Calculated properties

Within vdW-DF-C09, SnMg2GeO6 in R3 (-0.8% strain applied along the [1-100] axis) is found to have a m_e* of 0.30 m_e.
TiSTe in P-3m1 (constrained to the MoSTe lattice) was studied in PBE+D3(BJ), where its near-Fermi-level density of states (DOS, window half-width ≈ 0.2 eV) equals 1.026 states/eV per atom and its largest single-site spin moment (m_max) equals 0.001 Bohr magnetons.
Within r²SCAN+D3(BJ), Al3B5N8 in Amm2 (external pressure of 4 GPa) (remark: doubtful) is found to have an orientationally averaged effective hole mass (harmonic average) of 1.079 m_e.
zincblende TiC was studied in GFN1-xTB (tight binding), where its volume equals 12.0 Å3/atom. Experimentally, TiC (Fm-3m) has a volume of 10.13 Å³/atom (diffraction).
Within LAK, ReInBa2O6 in Fm-3m is found to have a magnetic moment per atom of 0.20 Bohr magnetons per atom.
AlGa6N3As4 in R3m ((0001)-plane biaxial strain: +2%) was studied in r²SCAN+D3(BJ), where its volume equals 17.9 Å3/atom.
Within PBE+U, Rb4YCoO5 in Cmcm is found to have a heat of formation of -1.79 eV atom⁻¹.
Within LDA, Sr2AlNbO6 in P4/mmm (+1.6% biaxial strain in the (001) plane) is found to have a strain along the (001) plane normal of -0.992 %.